Calculated properties

PBEsol gives a (100) film of TaAsP (about 12 Å thick (on the ordered crystal's own axes), with Si for the outermost As) (remark: doubtful: the average over energy may be far from the value at the Fermi level itself, and can even change the other way) an electronic density of states near the Fermi level (within about 0.2 eV) of 0.370 states/eV per atom. PET-MAD-S 1.6 (machine-learned potential) predicts that P on the Ge site (PGe) (site 1 of 7) in ordered Sn₀.₂₅Ge₁.₇₅C [Cm] (site fraction 1/21) has an energy of substitution of 0.77 eV. PBE gives a freestanding sheet of HfS₃SeSn [Cm] (number of layers: 1) (remark: doubtful: the gap is so narrow that the bands may be crossed or inverted) a computed E_gap of 0.12 eV. r2SCAN gives a (110)-oriented surface of aluminium nitride [F4̄3m] (4.6 Å thin film) an electron affinity of 3.22 eV. Experimentally, AlN (P63mc) has an electron affinity of 1.9 eV. r2SCAN predicts that the (100) surface of SiSn [Imm2] (6.3 Å film, hydrogen-capped) has an IP of 4.80 eV. PBEsol+SOC predicts that a (0001)-oriented surface of elemental ruthenium (17.2 Å thin film) has a vacuum work function of 5.11 eV. As measured, it has a work function of 5.4 eV ((0001) face). HSE06@PBE gives a (100)-oriented surface of ordered In₀.₈Ga₀.₂P [Imm2] (6.1 Å thin film) an electron affinity of 4.49 eV. PBEsol gives a slab cut parallel to the (100) plane of AgCuIn₄ (t ≈ 10 Å, outermost In atoms replaced with Sn) an electronic density of states near the Fermi level (within about 0.2 eV) of 0.486 states/eV per atom. RPBE gives a neutral Al-on-Zn antisite defect (AlZn) in AlGa₃O₈Zn₂ [R3̄m] (28 atoms per supercell, pure elements as reference) (remark: doubtful: it includes the strain energy of another functional's geometry) a defect formation energy of -0.68 eV. PBEsol predicts that a (100)-oriented surface of CoFe [Cmmm] (4.2 Å thin film) has a net spin moment of 2.29 μB per atom. PET-MAD-S 1.6 (machine-learned potential) predicts that ordered InP₀.₅Sb₀.₅ [R3m] has an E_form of -0.24 eV atom⁻¹. PBEsol predicts that a neutral Ge-on-Si antisite defect (GeSi) (site 2 of 5) in Ge₂Si₅ [C2/m] (in the silicon-rich limit, using a cell of 42 atoms) has a defect formation energy of -0.01 eV. PBE gives the (111) surface of Mo [Im-3m] (3.6 Å film) an electronic density of states near the Fermi level (within about 0.2 eV) of 1.921 states/eV per atom. PBEsol predicts that Mo on the Nb site (MoNb) in Ba₃Nb₂O₉Sr [P3̄m1] (site fraction 1/4) (remark: doubtful: the moment doesn't fit the electron count, so bands are partly filled on this k-mesh) has a total spin magnetic moment of the cell of 0.500 μ_B and a highest spin moment of any atom of 0.395 μ_B. HSE06@PBE predicts that Zr on the Sn site (ZrSn) in OSSn [P2₁3] (site fraction 1/8) has a computed largest energy gap near the Fermi level of 1.313 eV and a computed E_LUMO − E_HOMO of 1.313 eV. LDA gives TiO2-II [Pbcn] a computed E_gap of 2.62 eV. Measurements on TiO2 (Pbcn) find a band gap of 3.18 eV (powder, nanostructure, valence-loss EELS and UV-VIS diffuse reflectance). PBEsol predicts that Zn on the Ga site (ZnGa) in GaIrLi₂ [F4̄3m] (site fraction 1/8) has an electronic density of states near the Fermi level (within about 0.4 eV) of 0.281 states/eV per atom. PBE predicts that a freestanding sheet of Ga₃SSeTe has an electron affinity of 4.00 eV. MACE-MPA-0 (machine-learned potential) gives yttrium nickel borocarbide [I4/mmm] an atomic volume of 10.8 Å³ per atom. PBEsol gives a (112̄0)-oriented surface of cobalt monoaluminide [P6̄m2] (6.8 Å thin film) an electronic density of states near the Fermi level (within about 0.2 eV) of 0.949 states/eV per atom and a highest spin moment of any atom of 1.013 μ_B. PBEsol predicts that CsRbSnBr6 [F-43m] has a cell length a of 10.72 Å. MACE-MPA-0 (machine-learned potential) predicts that AsP₂Ta₃ [Cm] has a Debye temperature Θ_D from the average sound velocity of 429.6 K. PBEsol predicts that a (001)-oriented surface of pyrite-type palladium diselenide (9.4 Å thin film) has an average nearest-neighbor distance of 2.451 Å, a distance between the top and bottom atomic planes of the slab of 7.706 Å and a shortest interatomic distance of 2.387 Å. PBE predicts that a (112̄0)-oriented surface of AsISn₂ [R3̄m] (4.2 Å thin film) has an IP of 4.37 eV. PBE+D3 gives LiAg2 [P2/m] an electronic density of states near the Fermi level (within about 0.2 eV) of 0.273 states/eV per atom. r2SCAN predicts that Zn on the Al site (ZnAl) in AlBN₂ [R3m] (site fraction 1/7) has a total spin magnetic moment of the cell of 1 μ_B and a highest spin moment of any atom of 0.136 μ_B. PBEsol predicts that InLuNiZn [F4̄3m] has an electronic density of states near the Fermi level (within about 0.2 eV) of 0.466 states/eV per atom, an average v_F of 5.139 10⁵ m/s, a shear modulus (VRH average) of 40.65 GPa, a Hill Young's modulus E_H of 107.8 GPa, a C11 of 134.0 GPa and a C12 of 88.07 GPa. SCAN gives the (11-20) surface of InGaAl2P4 [P3m1] (3.9 Å film) an IP of 6.07 eV. PET-OMat-S (machine-learned potential) predicts that Ga₂Li₅NaZn [Cm] (remark: doubtful) has a shear sound speed (polycrystalline) of 1.830 km s⁻¹ and a Debye temperature Θ_D from the average sound velocity of 228.2 K. r2SCAN predicts that Pb2TeS [R-3m] has a computed direct gap E_g,dir of 0.952 eV. PBEsol predicts that LiSb₃Zr₂ [P4̄m2] has an atomic volume of 22.2 Å³ per atom. revPBE gives a (101̄0)-oriented surface of molybdenum monophosphide [P6₃/mmc] (11.1 Å thin film) (remark: doubtful: it includes the strain energy of another functional's geometry) a surface energy σ of 1.30 J m-2.